{"compound": "Rb2SBr4", "space_group": "No. 139", "method": "DFT-PBEsol", "shear modulus (Hill average) [GPa]": 6.13, "Young's modulus (Hill average) [GPa]": 15.39, "elastic constant C11 [GPa]": 18.39, "elastic constant C12 [GPa]": 5.46, "elastic constant C13 [GPa]": 6.93}
{"compound": "strontium orthoplumbate", "space_group": "No. 14", "method": "MACE-MPA-0 (machine-learned potential)", "shear modulus (Hill average) [GPa]": 16.14, "Young's modulus (Hill average) [GPa]": 44.56, "Poisson's ratio (Hill average)": 0.380, "longitudinal speed of sound in a polycrystal [km/s]": 3.764, "transverse speed of sound in a polycrystal [km/s]": 1.656, "elastic Debye temperature [K]": 212.4}
{"compound": "AlCoNO", "space_group": "No. 26", "method": "MACE-MPA-0 (machine-learned potential)", "remark": "not the ground state", "shear modulus (Hill average) [GPa]": 42.82, "Young's modulus (Hill average) [GPa]": 115.0, "Poisson's ratio (Hill average)": 0.343, "longitudinal speed of sound in a polycrystal [km/s]": 6.531, "transverse speed of sound in a polycrystal [km/s]": 3.191, "elastic Debye temperature [K]": 473.6}
{"compound": "A15 PdV3", "method": "PET-OMat-S (machine-learned potential)", "shear modulus (Hill average) [GPa]": 71.09, "Young's modulus (Hill average) [GPa]": 189.0, "elastic constant C11 [GPa]": 333.8, "elastic constant C12 [GPa]": 109.7, "elastic constant C44 [GPa]": 51.98, "Poisson's ratio (Hill average)": 0.329}
{"compound": "In2Cd4Ca3", "space_group": "No. 12", "method": "PET-OMAD-S (machine-learned potential)", "shear modulus (Hill average) [GPa]": 26.82, "Young's modulus (Hill average) [GPa]": 66.63, "Poisson's ratio (Hill average)": 0.242, "longitudinal speed of sound in a polycrystal [km/s]": 3.656, "transverse speed of sound in a polycrystal [km/s]": 2.132, "elastic Debye temperature [K]": 240.8}
{"compound": "HfAc2N2Te2", "space_group": "No. 139", "method": "SevenNet-0 (machine-learned potential)", "shear modulus (Hill average) [GPa]": 35.32, "Young's modulus (Hill average) [GPa]": 93.66, "elastic constant C11 [GPa]": 176.8, "elastic constant C12 [GPa]": 102.0, "elastic constant C13 [GPa]": 46.54, "elastic constant C33 [GPa]": 110.8}
{"compound": "PdCsO6Cl", "space_group": "No. 149", "method": "DFT-r2SCAN", "shear modulus (Hill average) [GPa]": 27.61, "Young's modulus (Hill average) [GPa]": 72.36, "elastic constant C11 [GPa]": 167.8, "elastic constant C12 [GPa]": 74.55, "elastic constant C13 [GPa]": 20.10}
{"compound": "AlCo2Mo", "space_group": "No. 225", "method": "EAM (force field)", "shear modulus (Hill average) [GPa]": 34.35, "Young's modulus (Hill average) [GPa]": 95.12, "elastic constant C11 [GPa]": 153.3, "elastic constant C12 [GPa]": 129.4, "elastic constant C44 [GPa]": 67.25, "Poisson's ratio (Hill average)": 0.385}
{"compound": "LuBr3", "space_group": "P63/m", "method": "DFT-r2SCAN", "shear modulus (Hill average) [GPa]": 8.26, "Young's modulus (Hill average) [GPa]": 19.73, "elastic constant C11 [GPa]": 10.06, "elastic constant C12 [GPa]": 1.77, "elastic constant C13 [GPa]": 6.74}
{"compound": "Lu3O4At", "space_group": "No. 123", "method": "DFT-PBEsol", "shear modulus (Hill average) [GPa]": 33.37, "Young's modulus (Hill average) [GPa]": 87.17, "elastic constant C11 [GPa]": 200.6, "elastic constant C12 [GPa]": 74.54, "elastic constant C13 [GPa]": 26.21}
{"compound": "CuHg2AlSe4", "space_group": "I-42m", "method": "DFT-PBEsol", "shear modulus (Hill average) [GPa]": 19.71, "Young's modulus (Hill average) [GPa]": 53.32, "elastic constant C11 [GPa]": 75.58, "elastic constant C12 [GPa]": 51.28, "elastic constant C13 [GPa]": 53.20, "elastic constant C33 [GPa]": 77.59}
{"compound": "Ni10Au2In3Bi", "space_group": "Pmmm", "method": "MACE-MPA-0 (machine-learned potential)", "shear modulus (Hill average) [GPa]": 55.31, "Young's modulus (Hill average) [GPa]": 146.1, "Poisson's ratio (Hill average)": 0.321, "longitudinal speed of sound in a polycrystal [km/s]": 4.336, "transverse speed of sound in a polycrystal [km/s]": 2.228, "elastic Debye temperature [K]": 306.1}
{"compound": "Nb2Sn3Ge", "space_group": "Fdd2", "method": "PET-MAD-S 1.6 (machine-learned potential)", "shear modulus (Hill average) [GPa]": 26.59, "Young's modulus (Hill average) [GPa]": 73.55, "Poisson's ratio (Hill average)": 0.383, "longitudinal speed of sound in a polycrystal [km/s]": 4.195, "transverse speed of sound in a polycrystal [km/s]": 1.826, "elastic Debye temperature [K]": 221.4}
{"compound": "C5P4", "space_group": "R3c", "method": "PET-MAD-S 1.6+D3(BJ) (machine-learned potential)", "shear modulus (Hill average) [GPa]": 3.85, "Young's modulus (Hill average) [GPa]": 8.99, "elastic constant C11 [GPa]": 11.17, "elastic constant C12 [GPa]": 2.81, "elastic constant C13 [GPa]": 1.75, "elastic constant C33 [GPa]": 6.91}
{"compound": "CoSr2O2ClI", "space_group": "No. 107", "method": "PET-OMat-S (machine-learned potential)", "shear modulus (Hill average) [GPa]": 19.07, "Young's modulus (Hill average) [GPa]": 48.32, "elastic constant C11 [GPa]": 102.2, "elastic constant C12 [GPa]": 53.33, "elastic constant C13 [GPa]": 15.03, "elastic constant C33 [GPa]": 26.70}
{"compound": "RhHfGe", "space_group": "No. 62", "method": "PET-OMAD-S (machine-learned potential)", "shear modulus (Hill average) [GPa]": 69.26, "Young's modulus (Hill average) [GPa]": 182.7, "Poisson's ratio (Hill average)": 0.319, "longitudinal speed of sound in a polycrystal [km/s]": 4.625, "transverse speed of sound in a polycrystal [km/s]": 2.384, "elastic Debye temperature [K]": 314.9, "experiment": "RhHfGe (P-62m): Debye temperature 310 K (single crystal, calorimetric, low-temperature specific heat in 1 T)"}
{"compound": "C14Cl8S2", "space_group": "No. 14", "method": "SevenNet-l3i5+D3(BJ) (machine-learned potential)", "shear modulus (Hill average) [GPa]": 5.48, "Young's modulus (Hill average) [GPa]": 14.55, "Poisson's ratio (Hill average)": 0.328}
{"compound": "Ce2S2Te", "space_group": "No. 164", "method": "DFT-PBEsol", "shear modulus (Hill average) [GPa]": 27.43, "Young's modulus (Hill average) [GPa]": 70.93, "elastic constant C11 [GPa]": 90.89, "elastic constant C12 [GPa]": 50.56, "elastic constant C13 [GPa]": 38.25, "elastic constant C33 [GPa]": 80.92}
{"compound": "CoAlRu", "space_group": "No. 25", "method": "PET-OMat-S (machine-learned potential)", "remark": "not the ground state", "shear modulus (Hill average) [GPa]": 111.9, "Young's modulus (Hill average) [GPa]": 282.8, "Poisson's ratio (Hill average)": 0.264, "longitudinal speed of sound in a polycrystal [km/s]": 6.480, "transverse speed of sound in a polycrystal [km/s]": 3.670, "elastic Debye temperature [K]": 524.0}
{"compound": "NiCuSn8", "space_group": "C222", "method": "PET-OMat-S (machine-learned potential)", "shear modulus (Hill average) [GPa]": 17.19, "Young's modulus (Hill average) [GPa]": 45.55, "Poisson's ratio (Hill average)": 0.325, "longitudinal speed of sound in a polycrystal [km/s]": 3.000, "transverse speed of sound in a polycrystal [km/s]": 1.527, "elastic Debye temperature [K]": 176.2}
{"compound": "RhRu6Pt", "space_group": "P-6m2", "method": "PET-OMat-S (machine-learned potential)", "shear modulus (Hill average) [GPa]": 140.5, "Young's modulus (Hill average) [GPa]": 361.7, "elastic constant C11 [GPa]": 482.6, "elastic constant C12 [GPa]": 171.0, "elastic constant C13 [GPa]": 176.4, "elastic constant C33 [GPa]": 544.8}
{"compound": "GaZnCu2Te4", "space_group": "No. 39", "method": "MACE-MPA-0 (machine-learned potential)", "shear modulus (Hill average) [GPa]": 17.88, "Young's modulus (Hill average) [GPa]": 47.41, "highest zone-centre vibration of the computed cell [cm⁻¹]": 194.3, "energy relative to the I-42m order [meV/atom]": 11.35, "Poisson's ratio (Hill average)": 0.325, "longitudinal speed of sound in a polycrystal [km/s]": 3.487}
{"compound": "HfZrV6Ge4", "space_group": "Amm2", "method": "PET-OMat-S (machine-learned potential)", "shear modulus (Hill average) [GPa]": 62.20, "Young's modulus (Hill average) [GPa]": 164.7, "Poisson's ratio (Hill average)": 0.324, "longitudinal speed of sound in a polycrystal [km/s]": 5.568, "transverse speed of sound in a polycrystal [km/s]": 2.842, "elastic Debye temperature [K]": 379.8}
{"compound": "Na2BaGeSSe3", "space_group": "No. 35", "method": "PET-OMAD-S (machine-learned potential)", "shear modulus (Hill average) [GPa]": 14.71, "Young's modulus (Hill average) [GPa]": 36.53, "highest zone-centre vibration of the computed cell [cm⁻¹]": 359.8, "energy relative to the Cm order [meV/atom]": 1.075, "Poisson's ratio (Hill average)": 0.242, "longitudinal speed of sound in a polycrystal [km/s]": 3.191}
{"compound": "Mn3Fe2Co", "space_group": "Cm", "method": "MEAM (force field)", "shear modulus (Hill average) [GPa]": 56.44, "Young's modulus (Hill average) [GPa]": 151.4, "Poisson's ratio (Hill average)": 0.341, "longitudinal speed of sound in a polycrystal [km/s]": 5.463, "transverse speed of sound in a polycrystal [km/s]": 2.683, "elastic Debye temperature [K]": 393.6}
{"compound": "Ti2Co3Mg2", "space_group": "R3m", "method": "EAM (force field)", "remark": "doubtful: it relaxed to a cell whose proportions differ from the given one's by over 8%", "shear modulus (Hill average) [GPa]": 35.91, "Young's modulus (Hill average) [GPa]": 96.78, "elastic constant C11 [GPa]": 175.3, "elastic constant C12 [GPa]": 83.51, "elastic constant C13 [GPa]": 63.68, "elastic constant C33 [GPa]": 179.5}
{"compound": "Ti3Te2Se", "space_group": "No. 155", "method": "optPBE-vdW", "shear modulus (Hill average) [GPa]": 61.57, "Young's modulus (Hill average) [GPa]": 150.8, "elastic constant C11 [GPa]": 138.8, "elastic constant C12 [GPa]": 49.16, "elastic constant C13 [GPa]": 65.17, "elastic constant C33 [GPa]": 204.4}
{"compound": "ordered Cd0.5Zn0.5Se0.75Te0.25", "space_group": "No. 156", "method": "DFT-PBEsol", "shear modulus (Hill average) [GPa]": 18.05, "Young's modulus (Hill average) [GPa]": 48.62, "elastic constant C11 [GPa]": 74.38, "elastic constant C12 [GPa]": 41.21, "elastic constant C13 [GPa]": 36.53, "elastic constant C33 [GPa]": 101.1}
{"compound": "ordered Hg0.75Zn0.25S0.5Te0.5", "space_group": "No. 156", "system": "on the lattice of Cd3ZnS2Te2", "method": "SevenNet-0 (machine-learned potential)", "shear modulus (Hill average) [GPa]": 6.82, "Young's modulus (Hill average) [GPa]": 19.45, "elastic constant C11 [GPa]": 55.67, "elastic constant C12 [GPa]": 38.93, "elastic constant C13 [GPa]": 35.28, "elastic constant C33 [GPa]": 64.94}
{"compound": "BaSnV2O8", "space_group": "P-3m1", "method": "DFT-PBEsol", "shear modulus (Hill average) [GPa]": 25.84, "Young's modulus (Hill average) [GPa]": 69.20, "elastic constant C11 [GPa]": 132.1, "elastic constant C12 [GPa]": 68.05, "elastic constant C13 [GPa]": 40.84}
{"compound": "RuSbP", "space_group": "Pmn21", "method": "DFT-PBEsol", "shear modulus (Hill average) [GPa]": 105.6, "Young's modulus (Hill average) [GPa]": 260.2, "Poisson's ratio (Hill average)": 0.232, "longitudinal speed of sound in a polycrystal [km/s]": 6.145, "transverse speed of sound in a polycrystal [km/s]": 3.631, "elastic Debye temperature [K]": 460.9}
{"compound": "MnAl2Mg2S6", "space_group": "No. 12", "method": "MACE-MPA-0 (machine-learned potential)", "shear modulus (Hill average) [GPa]": 42.02, "Young's modulus (Hill average) [GPa]": 103.9, "Poisson's ratio (Hill average)": 0.237, "longitudinal speed of sound in a polycrystal [km/s]": 6.458, "transverse speed of sound in a polycrystal [km/s]": 3.794, "elastic Debye temperature [K]": 476.9}